Calculated properties

| formula | symmetry | case | functional | remark | static dielectric constant κ | measured |
|---|---|---|---|---|---|---|
| magnesium cyanamide | #166 | biaxially strained by +2% in the (0001) plane, cell otherwise fixed | PBEsol | - | 9.0 | - |
| delafossite YCuO2 | #166 | - | r2SCAN | - | 10.3 | - |
| Li2AgAsS4 | #121 | - | PBEsol | - | 8.6 | - |
| ordered LuCl1.5I1.5 | #174 | - | PBEsol | - | 8.2 | - |
| PbCdSTe | #160 | - | PBEsol | doubtful | 14.7 | - |
| MgMoN2 | #194 | uniaxial strain ∥ [0001]: +2% | AM05 | - | 15.5 | - |
| BiSbO3 | #33 | - | PBEsol | - | 30.7 | - |
| KInS | #11 | - | r2SCAN | - | 13.1 | - |
| Li3Ba2SrP3 | #155 | - | GAM | doubtful | 34.8 | - |
| RbKP2F8 | #5 | lattice fixed to that of RbKAs2F8 | PBEsol | - | 11.4 | - |
| zirconia | #12 | - | PBEsol | - | 15.4 | ZrO2 (phase not stated): static permittivity 25 (gate dielectric) |
| magnesium pyrovanadate | #12 | - | r2SCAN | doubtful: two programs disagree under PBEsol | 40.5 | Mg2V2O7 (P-1): static permittivity 10.5 (polycrystal, microwave dielectric measurement) |
| NaInSeTe | I212121 | - | r2SCAN | - | 8.4 | - |
| RbKLi2Se2 | P4mm | -3% biaxial strain in the (110) plane | PBEsol | - | 8.0 | - |
| Mg2ZnO3 | #71 | - | r2SCAN+D3(BJ) | - | 12.6 | - |
| Ba3SrCa2S6 | #8 | - | r2SCAN | - | 12.4 | - |